First-principles data

formula, symmetry, case, functional, remark, result, experiment
Mn2 Na4 O5, Fddd, -, PBE+U, -, largest spin moment on one atom 3.760 μB, -
Fe1 O4 P1, Cmcm, +1% isotropic strain within the (001) plane, PBE, -, "largest spin moment on one atom 3.990 μB; energy relative to the unstrained cell 1.408 meV/atom; mean in-plane stress, positive in tension 2.290 GPa", "Fe1 O4 P1 (Pnma): ordered moment 4.15 μB (for Fe, at 2 K, by neutron diffraction, on a powder)"
Mn6 Sn6 Zr1, P6/mmm, -, optB88-vdW, -, largest spin moment on one atom 2.221 μB, "ordered moment 2.11 μB (powder, for Mn, 2 K, neutron diffraction)"
MnPSe3, R-3, at 8 GPa, rSCAN, -, largest spin moment on one atom 4.078 μB, "MnPSe3 (layered rhombohedral, R-3) at ambient pressure: ordered moment 4.666 μB (powder, for Mn, 15 K, neutron magnetic PDF)"
Bi1 Cr2 O6 Y1, R3, -, r2SCAN, -, largest spin moment on one atom 2.902 μB, -
K2 Mn2 O3, P2_1/c, -, LDA, -, largest spin moment on one atom 4.707 μB, -
Ba2TiMnO6, P4/mmm, -, PBEsol, not the ground state, largest spin moment on one atom 2.647 μB, -
LuV4Al8, I4/mmm, -, PBE, -, largest spin moment on one atom 0.000 μB, -
Ga3 Ni2 Pt1 Zr3, P-62c, -, PBE, -, largest spin moment on one atom 0.000 μB, -
CdMnTe2, I-42d, at 1.5 GPa, PBEsol, -, largest spin moment on one atom 4.197 μB; enthalpy relative to the P3m1 structure -12.85 meV/atom, -
Cr1 Cu2 O5 Sr2, Immm, -, PBE+U, -, largest spin moment on one atom 3.510 μB, -
Br1 Cr1 O1, -, sheet, HSE06, -, largest spin moment on one atom 2.914 μB, -
La1 Li2 O7 V2, I4/mmm, -, PBE+U, -, largest spin moment on one atom 0.580 μB, -
Bi1 O6 Sc2 Ti1, R3, -, revPBE, -, largest spin moment on one atom 0.335 μB, -
I3 N3 Ni2 Sc2, P-6m2, -, HSEsol, -, largest spin moment on one atom 1.571 μB, -
F4 K1 Na1 Ni1, I4mm, -, PBEsol, -, largest spin moment on one atom 1.692 μB, -